LiMnO₂ (P2/c, #13); r²SCAN; largest spin moment on one atom: 3.336 μB [experiment: LiMnO2 (Pmmn): ordered moment = 3.69 μB (for Mn, at 11 K, by neutron diffraction, on a powder)]
Rb2TlI3 (Immm), +0.75% biaxial strain in the (001) plane; GW (G0W0 from HSE06); calculated band gap: 5.5 eV
TiTa2 (I4/mmm), on the lattice of TiV2; WC; density of states within about 0.2 eV of the Fermi level: 1.532 states/eV per atom; mean Fermi velocity: 4.133 10⁵ m/s
Al₂Cu₂Hf₂NiRh (P-4m2, #115); HSE12s; volume: 15 Å³/atom
HNiRb (Cmcm, #63); r2SCAN+rVV10; spin polarisation near the Fermi level: -37.88 %; largest spin moment on one atom: 0.299 μB
NbCu2 (I4/mmm), on the lattice of NbNi2; BLYP; density of states within about 0.2 eV of the Fermi level: 0.827 states/eV per atom; mean Fermi velocity: 3.234 10⁵ m/s
ScAuS2 (R3m); PBEsol (remark: without LO-TO splitting); highest zone-center phonon: 393 cm-1
As₂Ba₂Mn₃O₂ (I-4m2, #119); r²SCAN; lowest optical phonon at the zone centre (negative if imaginary): 72.71 cm⁻¹
CaHfSb (P4/nmm, #129); PET-OMAD-S (machine-learned potential); shear modulus (Hill average): 31.52 GPa; Young's modulus (Hill average): 80.63 GPa; elastic constant C11: 94.71 GPa; elastic constant C12: 62.59 GPa; elastic constant C13: 31.84 GPa; elastic constant C33: 107.0 GPa
KAlSe2 (C2); r²SCAN; lowest optical phonon at the zone centre (negative if imaginary): 28.53 cm⁻¹; mean electronic relative permittivity: 3.294; long-wavelength refractive index (mean over directions): 1.815
Nb2Co3Rh3 (Fmmm); HSEsol; density of states within about 0.4 eV of the Fermi level: 0.404 states/eV per atom; energy of mixing from NbRh3 and NbCo3 in the Pm-3m structure: 44.07 meV/atom
NiSiTa (F-43m, #216), under 15 GPa; PBEsol+DMFT; calculated band gap: 0.0 eV